Computed values

formula & space group & system & theory & remark & result & experiment \\
\hline
face-centered tetragonal In & - & - & DFT (PBE) & - & electronic DOS in a window of about ±0.4 eV centered on the Fermi energy 0.428 states/eV per atom; free-carrier plasma energy averaged over all directions 10.79 eV; basal-plane Drude plasma energy ħω_p 10.94 eV; c-axis Drude plasma frequency 10.50 eV; direction-averaged ρλ 6.759 10⁻¹⁶ Ω m²; basal-plane ρλ 6.570 10⁻¹⁶ Ω m² & plasma energy 10.9 eV (unrestricted Drude plus two-Lorentz fit) \\
MgO₂Zn & Pmc2₁, #26 & Y_{Mg}, on 1 of 8 sublattice sites & AM05 & doubtful: it includes the strain energy of another functional's geometry & substitutional energy -0.59 eV & - \\